DFT results

We ran SCAN on a (111) slab of Mo [Im-3m] (4.5 Å thick layer) (remark: doubtful) and found that its work function is 3.93 eV. When it is measured, the work function is 4.3 eV (single crystal, (111) face, thermionic emission). When neutral hydrogen in an interstitial position in A15 PbNb3 (Pb-rich limit, 32-atom supercell) is calculated with WC (remark: doubtful: it includes the strain energy of another functional's geometry), the ΔE_f is -0.41 eV. We ran HSE06@PBE on orthorhombic tridymite (SiO2) [C2221] and found that its calculated direct band gap is 7.428 eV. In the lab, SiO2 (P42/mnm) shows an optical gap of 8.75 eV (single crystal, 290 K, optical absorption threshold). When the (0001) surface of Mo3InSe3 [P63/m] (11.2 Å film) is calculated with RPBE, the work function is 4.12 eV. When SnHfZrPb3O9 [Cm] is calculated with PBEsol, the volume is 14.2 Å³ per atom. When a neutral nitrogen self-interstitial in Sc4YN5 [R-3m] (30-atom supercell, elemental reference states) is calculated with vdW-DF2 (remark: doubtful: it includes the strain energy of another functional's geometry), the ΔE_f is 4.13 eV. When the (100) surface of SrSbBr [Fdd2] (4.9 Å film) is calculated with PBEsol (remark: doubtful: the cells may differ in a second way, such as a distortion that only some of them made, so their differences needn't come from the stated change), the mean nearest-neighbor separation is 2.995 Å, the extent of the slab's atomic coordinates along the surface normal is 3.603 Å and the smallest interatomic separation is 2.681 Å. We ran PBE on AlIn5N4P2 [Cm] and found that its unit-cell edge length a is 13.80 Å, its lattice parameter b is 3.664 Å, its c is 8.870 Å, its calculated density is 5.548 g/cc, its mean nearest-neighbor separation is 2.172 Å and its interaxial angle β in the conventional cell is 106.3 degrees. When a (100) slab of SnHfO4 [P-42_1m] (7.3 Å thick layer) is calculated with PBE, the EA is 5.46 eV. We ran PBE on the (110) surface of zinc-blende TiC [F-43m] (5.0 Å film) and found that its work function is 3.26 eV. In experiments on TiC (Fm-3m), the work function is 3.7 eV ((110) face). When rutile TiO2 [P4_2/mnm] is calculated with WC, the calculated direct band gap is 1.715 eV. In the lab, it shows a smallest direct gap of 3.2 eV (rutile). When a neutral indium antisite on the gallium site (site 2 of 2) in GaIn3Se4 [P3m1] (48 atoms per supercell) is calculated with PBE+D3(BJ), the average nearest-neighbor outward relaxation at the defect site is 0.145 Å and the maximum atomic displacement in the host lattice is 0.146 Å. We ran PBEsol on a nitrogen substitutional on oxygen (next to 1 Ir and 2 Ti) in IrTiO4 [Cmmm] (on 1 of 16 sublattice sites) and found that its ΔE_sub is 3.36 eV. We ran PBE+D3 on a neutral S vacancy in PbHgSTe [R3m] (32-atom cell) and found that its calculated gap between the highest occupied and lowest unoccupied levels is 0.000 eV. We ran PBE on Ge2SSe [P21/m] and found that its CBM effective mass is 0.26 m₀. We ran PBEsol on a selenium substitutional on iodine in a sheet of Sb2S2BrI (25% Se doping) (remark: doubtful) and found that its ionisation energy is 5.43 eV. We ran r2SCAN on a sulfur substitutional on nitrogen (site 3 of 4) in In3Sc4N7 [C2/m] (on 1 of 14 sublattice sites) and found that its ΔE_sub is 1.32 eV. When a (110) slab of B2 AlRu [Pm-3m] (6.3 Å thick layer) is calculated with LDA, the surface energy is 2.61 J/m2. When a (111) film of PtFe3 (approx. thickness 11 Å, Ru instead of the outermost Fe) is calculated with LDA, the density of electronic states g(E) within roughly 0.2 eV on either side of the Fermi level is 1.472 states/eV per atom, the degree of spin polarisation around E_F is 12.43 % and the maximum atom-resolved spin moment is 2.190 μ_B. We ran PBEsol on a (11-20) slab of KO3Cl phase II (11.4 Å thick layer) and found that its ionisation energy is 6.53 eV. We ran PBE0@PBE on a (010) slab of GaAlIn3As5 [Cm] (6.3 Å thick layer) and found that its calculated direct band gap is 1.713 eV. When a sheet of ZrAsBr [P3m1] (2-layer-thick film) is calculated with optB88-vdW, the energy of cleavage is 0.38 J/m2. When a (100) slab of tetragonal ZrO2 (5.4 Å thick layer) is calculated with PBEsol, the ionisation energy is 4.97 eV. When a sheet of Bi2Te2S [R-3m] (2 layers) is calculated with PBE+D3(BJ), the CBM effective mass is 0.08 m₀. We ran PBEsol on a (010) slab of PdTiSi2 [P2_1/m] (3.5 Å thick layer) and found that its mean nearest-neighbor separation is 2.454 Å, its extent of the slab's atomic coordinates along the surface normal is 2.183 Å and its smallest interatomic separation is 2.317 Å. We ran HSE06 on Hg2SSe [P3m1] and found that its calculated gap between the highest occupied and lowest unoccupied levels is 0.000 eV. When a sheet of NbSTe is calculated with LDA (remark: doubtful), the work function is 5.16 eV. When a neutral bismuth antisite on the ruthenium site in RuBiO3 [R3c] (30 atoms per supercell) is calculated with PBEsol, the density of electronic states g(E) within roughly 0.4 eV on either side of the Fermi level is 0.438 states/eV per atom. When a neutral arsenic antisite on the cadmium site in Sn2Cd2AsP3 [C2] (32 atoms per supercell) is calculated with AM05 (remark: doubtful), the total magnetization of the cell is 0.001 μ_B and the maximum atom-resolved spin moment is 0.000 μ_B. We ran PBEsol on a (0001) slab of rh-In2O3 (7.2 Å thick layer) and found that its EA is 5.16 eV. When In2O3 (Ia-3) is measured, the electron affinity is 4.5 eV. We ran rev-vdW-DF2 on a sheet of Cr2SOBr2 and found that its net magnetic moment μ is 1.00 μB per atom. We ran LDA on a silicon substitutional on antimony (site 1 of 2) in Sb4Se3Te3 [P-1] (on 1 of 12 sublattice sites) and found that its calculated gap between the highest occupied and lowest unoccupied levels is 0.000 eV.